Calculated properties

With SevenNet-0 (machine-learned potential), we obtain for Ba2LaNaO12Ti4 [P4/mmm, #123] a formation energy from the elements of -3.09 eV atom⁻¹.
With PBEsol, we obtain for Li2NbO6Ta [R-3, #148] a formation energy from the elements of -2.70 eV atom⁻¹.
Calculations on Ru2TaTi [Fm-3m, #225] with MACE-MPA-0 (machine-learned potential) yield a formation energy from the elements of -0.56 eV atom⁻¹.
With PET-OMAD-S+D3(BJ) (machine-learned potential), we obtain for lithium bromide [P63/mmc, #194] a formation energy from the elements of -1.79 eV atom⁻¹. In the lab, LiBr (Fm-3m) shows a formation enthalpy of -350.2 kJ/mol (298 K, thermochemical tables).
With LAK, we obtain for Nb2WMoSe8 [Imm2] (remark: doubtful: it includes the strain energy of another functional's geometry) a formation energy from the elements of -0.67 eV atom⁻¹.
With PBE, we obtain for AlAuSSe [Pmn21, #31] (remark: doubtful: it includes the strain energy of another functional's geometry) a formation energy from the elements of -0.37 eV atom⁻¹.
Calculations on Ga2Ge2S5 [P-3m1, #164] with LDA (remark: doubtful: it includes the strain energy of another functional's geometry) yield a formation energy from the elements of -0.52 eV atom⁻¹.
Calculations on TaNbCr3Mn [R3m] with MACE-MPA-0 (machine-learned potential) yield a formation energy from the elements of -0.12 eV atom⁻¹.